DFT results

r2SCAN, of the electrons alone, at long wavelengths gives InGeSiP (Pmn21) a birefringence of 0.103 and a refractive index of 3.437.

r2SCANh, of the electrons alone, at long wavelengths predicts that PbTiO3 (R3m) has a birefringence of 0.158 and a refractive index of 2.494. In experiments on PbTiO3 (P4mm), the refractive index is 2.668 (ceramic, at 633 nm, 300 K, ellipsometry).